Calculated properties

* Sn3Mg (I4/mmm, no. 139): rev-vdW-DF2 density of states within about 0.4 eV of the Fermi level 0.528 states/eV per atom
* Nb8Rh (I4/mmm), (110) surface, 13.7 Å film: PET-MAD-S 1.6 (machine-learned potential) surface energy 2.57 J/m2
* RuFeRhGa (F-43m): PBEsol (remark: without LO-TO splitting) highest zone-center phonon 231 cm-1
* Ir7Ru (Fm-3m, no. 225), platinum substitutional on iridium (next to 12 Ir), 1/28 substitution: r2SCAN substitution energy 0.24 eV
* LaCoBN (P4/nmm), (100) surface, 16.6 Å film: HSEsol+SOC calculated band gap 0.00 eV
* CdZn4Se4Te (R3m): Stillinger-Weber (force field) bulk modulus 68 GPa
* Zn3Pt (I4/mmm, no. 139), (100) facet, film thickness 7.6 Å: AM05 density of states within about 0.2 eV of the Fermi level 0.329 states/eV per atom
* TiNb3C3 (R3m), (11-20) surface, 6.2 Å film: HSEsol (remark: doubtful: it includes the strain energy of another functional's geometry) surface energy 3.53 J/m2
* HgMgS2 (Pmc2_1, no. 26), (010) facet, film thickness 7.0 Å: TASK electron affinity 3.84 eV
* hematite (Fe2O3): rigid-ion Morse (force field) volume 9.5 Å³/atom [experimental value: volume 10.09 Å³/atom (diffraction)]
* In2Ag3AuNi6 (P3m1, no. 156), neutral indium vacancy defect (13-fold site), 36-atom supercell, elemental reference states: HSE06 (remark: doubtful: it includes the strain energy of another functional's geometry) formation energy 2.27 eV
* Ga3LaMg9 (P-1, no. 2): HSE06 density of states within about 0.4 eV of the Fermi level 0.338 states/eV per atom
* NbInO4 (Pnc2, no. 30), neutral indium-on-niobium antisite defect, 24-atom supercell, elemental reference states: PET-OMat-S+D3(BJ) (machine-learned potential) formation energy 7.37 eV
* rocksalt TaC, ruthenium substitutional on tantalum, 1/16 substitution: HSE06 (remark: doubtful) substitution energy 3.58 eV
* Hf3S4Te2 (P-3m1), neutral Te vacancy, 36-atom cell: r2SCAN density of states within about 0.4 eV of the Fermi level 0.257 states/eV per atom
* PdTa5 (Cmmm, no. 65), (100) facet, film thickness 6.9 Å: r2SCAN mean distance to the nearest neighbour 2.750 Å, distance between the film's outermost nuclei 4.696 Å, shortest distance between two atoms 2.665 Å
* Ba2ZnBi2 (C2/c), Hg substituting for Zn, 1 in 6: PET-OMat-S (machine-learned potential) substitution energy 0.21 eV
* Zn4Pd2Y (P4_2/mnm, no. 136): r2SCAN lattice constant a 7.356 Å, lattice constant c 4.289 Å, density 8.060 g/cm³, mean distance to the nearest neighbour 2.606 Å, shortest distance between two atoms 2.555 Å
* OsTa3 (P4/mmm, no. 123): optB86b-vdW volume 16.9 Å³/atom
* GaNb6Ti2B7 (Cm, no. 8), dopants on mutually distant sites: r2SCAN density of states within about 0.4 eV of the Fermi level 0.288 states/eV per atom, interaction energy of the pair (negative for attraction) 0.032 eV
* SnCa2SiO6 (C2/m, no. 12): r2SCAN volume 10.8 Å³/atom
* Al3PO7 (R3m, no. 160), neutral oxygen vacancy defect (2-fold site), supercell of 33 atoms: mBJ calculated widest gap near the Fermi level 6.838 eV, calculated gap between filled and empty levels 6.838 eV
* TiHfAsP (P6_3mc, no. 186): AM05 density of states within about 0.4 eV of the Fermi level 0.349 states/eV per atom
* Pd5La2P2 (P4/mmm, no. 123): PBEsol density of states within about 0.4 eV of the Fermi level 0.307 states/eV per atom